Measurements on bulk TlTaS3 (chain structure of edge-sharing double octahedra, Pnma) find a band gap of 0.78 eV (powder, optical measurement). the (010) TlTaS3 surface [No. 62] (6.9 Å thick) was studied in r2SCAN meta-GGA, where its calculated energy gap equals 2.30 eV.
Within WC, InGa5P3Sb3 [No. 8] (remark: doubtful: the gap is so narrow that the bands may be crossed or inverted) is found to have a calculated energy gap of 0.13 eV.